Computed values

Within PET-MAD-S 1.6 (machine-learned potential), intermetallic La2AgZn (space group No. 6) (remark: doubtful: it relaxed to a cell whose proportions differ from the given one's by over 8%) is found to have a volume of 28 A^3/atom. intermetallic TaMo3 (space group No. 129) was studied in DFT-PBEsol, where its volume equals 16 A^3/atom. Within DFT-PBEsol, La2Pt2Ga3Ge3 (lanthanum platinum gallium germanide) (space group No. 5) is found to have a volume of 20 A^3/atom. Within MACE-MPA-0 (machine-learned potential), intermetallic ReW2Ni12 (space group No. 87) is found to have a volume of 12 A^3/atom. Nb5MoC6 (niobium molybdenum carbide) (space group No. 189) was studied in OFR2, where its volume equals 11 A^3/atom. intermetallic Y3NiZn2 (space group No. 10) was studied in MACE-MPA-0 (machine-learned potential), where its volume equals 22 A^3/atom. Li2WO4-IV (space group C2/c) was studied in SevenNet-0+D3(BJ) (machine-learned potential), where its volume equals 11 A^3/atom. Experimentally, it has a volume of 10.36 Å³/atom (diffraction). Within PET-OMat-S (machine-learned potential), K3Ag3As2 (potassium silver arsenide) (space group No. 166) is found to have a volume of 29 A^3/atom. In the lab, it shows a volume of 27.64 Å³/atom (diffraction).